Computed values

Crystal, Symmetry, System, Functional, Result, lab value
tetragonal ZrHf2ScN4, "P4/mmm, #123", -, r2SCAN, volume 11.6 Å³ per atom, -
monoclinic RbAsH2, "Pc, #7", -, PBEsol, net moment 0.00 μB per atom, -
rhombohedral K2BF6H, "R3m, #160", -, r²SCAN+rVV10, energy of formation -2.89 eV per atom, -
NaBiCr2O8, I-4m2, -, r2SCAN, density 4.66 g/cm³; energy above competing phases -45 meV/atom; cohesive energy 4.57 eV/atom, -
sulvanite-type copper niobium sulfide, -, "temperature: 600, bands: hse06, doping: 21", "Boltzmann transport with scattering in proportion to the density of states (r²SCAN's bands fitted to HSE06's, with spin-orbit coupling)", "Seebeck coefficient with 10²¹ electrons per cm³ at 600 K, with scattering in proportion to the density of states -85 μV/K; Seebeck coefficient with 10²¹ holes per cm³ at 600 K, with scattering in proportion to the density of states 65 μV/K", -
tetragonal Pd2MgNa, "P4/mmm, #123", -, r2SCAN, resistivity at 300 K of a square wire 8 nm wide in r2SCAN 16.6 μΩ cm, -
tetragonal In5RhLa, "P4/mmm, #123", -, r2SCAN, computed band gap 0.00 eV, "band gap = 0 eV (a metal, no gap)"
cubic barium dichloride, -, -, "PET-MAD, harmonic (on a structure that the potential relaxed and DFT didn't)", "lowest optical phonon at Γ (negative if imaginary) by a learned potential 129 cm⁻¹; highest phonon at Γ without the LO shift by a learned potential 160 cm⁻¹; lowest phonon among the waves that double the cell (negative if imaginary) by a learned potential 50 cm⁻¹; most imaginary phonon (negative, or 0 if there is none) by a learned potential 0 cm⁻¹; top of the phonon spectrum by a learned potential 210 cm⁻¹; mean phonon frequency by a learned potential 121 cm⁻¹", -